{"compound": "BiSbSeTe₂", "space_group": "#6", "method": "PBE+D3(BJ)", "a-axis length [angstrom]": 7.372, "unit-cell edge length b [angstrom]": 4.249, "lattice parameter c [angstrom]": 10.09, "calculated density [g cm⁻³]": 7.205, "average nearest-neighbor distance [angstrom]": 2.970, "∠(a, c) of the conventional cell [degrees]": 104.1}
{"compound": "W2Se3S", "space_group": "Cm", "method": "r2SCAN+D3(BJ)", "average interlayer spacing [angstrom]": 6.492}
{"compound": "TiSb₂ (titanium diantimonide)", "space_group": "#140", "method": "MACE-MPA-0 (machine-learned potential)", "atomic volume [A^3/atom]": 21.5, "lab value": "volume 21.42 Å³/atom (293 K, diffraction)"}
{"compound": "HfS₂Se₂Sn", "space_group": "#6", "system": "freestanding sheet, layer number N = 1", "method": "optB88-vdW", "remark": "doubtful: it includes the strain energy of another functional's geometry", "ΔHf [eV/atom]": -0.85}
{"compound": "bcc iron(111) surface", "space_group": "#229", "system": "7.2 Å thick film", "method": "PBE", "remark": "doubtful: it includes the strain energy of another functional's geometry", "γ_surf [J m-2]": 2.96, "lab value": "Fe (Im-3m): mean surface energy 2.1 J/m² (generally measured just below the melting point)"}
{"compound": "monoclinic tricobalt tetraselenide(001) surface", "system": "5.4 Å thick film", "method": "PBE", "average nearest-neighbor distance [angstrom]": 2.218, "film thickness (nucleus to nucleus) [angstrom]": 4.470, "minimum interatomic distance [angstrom]": 2.182}
{"compound": "YNbO₄ (yttrium niobate)", "space_group": "#13", "system": "(001) surface, 5.3 Å thick film", "method": "PBE0@PBE", "electron affinity χ [eV]": 2.04}
{"compound": "Al₄As₃Bi", "space_group": "#156", "system": "point defect V_As× (site 1 of 3), simulation box of 32 atoms", "method": "SCAN", "remark": "doubtful", "total spin moment ms of the cell [μB]": 0.425, "maximum atom-resolved spin moment [μB]": 0.055}